Computed values

Formula & Symmetry & Case & Method & Remark & Result & measured \\
\hline
ZnHg2Se3 (11-20) surface & P3m1, No. 156 & slab thickness = 6.3 Å & PBEsol+D3(BJ) & - & electron affinity χ 4.43 eV & - \\
AlScYMg (110) surface & F-43m, No. 216 & slab thickness = 10.0 Å & r2SCAN+rVV10 & - & DOS near E_F (about ±0.2 eV) 0.862 states/eV per atom & - \\
Cu4NiCo (11-20) surface & R-3m, No. 166 & slab thickness = 3.8 Å & SevenNet-l3i5 (machine-learned potential) & - & γ_surf 1.13 J/m2 & - \\
ScNaRb2Br6 & I4/m, No. 87 & neutral interstitial hydrogen atom, 30-atom host supercell & DFT-LDA & - & calculated max. energy gap near E_F 1.629 eV; calculated highest occupied to lowest unoccupied eigenvalue gap 1.629 eV & - \\
CdSr2O3 (10-10) surface & P-3m1, No. 164 & slab thickness = 6.1 Å & r2SCAN+rVV10 & doubtful: the cells may differ in a second way, such as a distortion that only some of them made, so their differences needn't come from the stated change & ionisation energy 4.53 eV & - \\
Zn6Cd3Se3AsTe5 & Cm, No. 8 & middle one of the dopant pairs & r2SCAN meta-GGA & - & unit-cell edge length a 14.38 Å; length of lattice vector b 12.39 Å; unit cell dimension c 12.42 Å; minimum distance between the two arsenic atoms 6.209 Å & - \\
ZnAs2 (001) surface & P43212, No. 96 & slab thickness = 9.7 Å & HISS & - & calculated direct gap E_g,dir 2.401 eV & bulk ZnAs2 (monoclinic, P21/c): band gap = 1.05 eV (exciton optical spectroscopy) \\
Ru3NbGe2 & P4/mmm, No. 123 & neutral germanium monovacancy, 24-atom host supercell & HSEsol & - & DOS near E_F (about ±0.4 eV) 0.420 states/eV per atom & - \\
AlAuCaSr & Amm2, No. 38 & neutral aluminum antisite on the strontium site, relative to the pure elements, supercell of 24 atoms & DFT (PBEsol) & - & E_f 0.64 eV & - \\
TaLaN2O & Pmc21, No. 26 & - & MACE-MPA-0 (machine-learned potential) & without LO-TO splitting & ω_max(Γ) 879 1/cm & - \\
Ba2N (10-11) surface & R-3m, No. 166 & slab thickness = 13.4 Å & DFT-LDA & - & work function 2.22 eV & - \\
HfPd2Cu & I4/mmm & (100) surface, 5.9 Å film & DFT (PBEsol) & - & calculated band gap 0.00 eV & - \\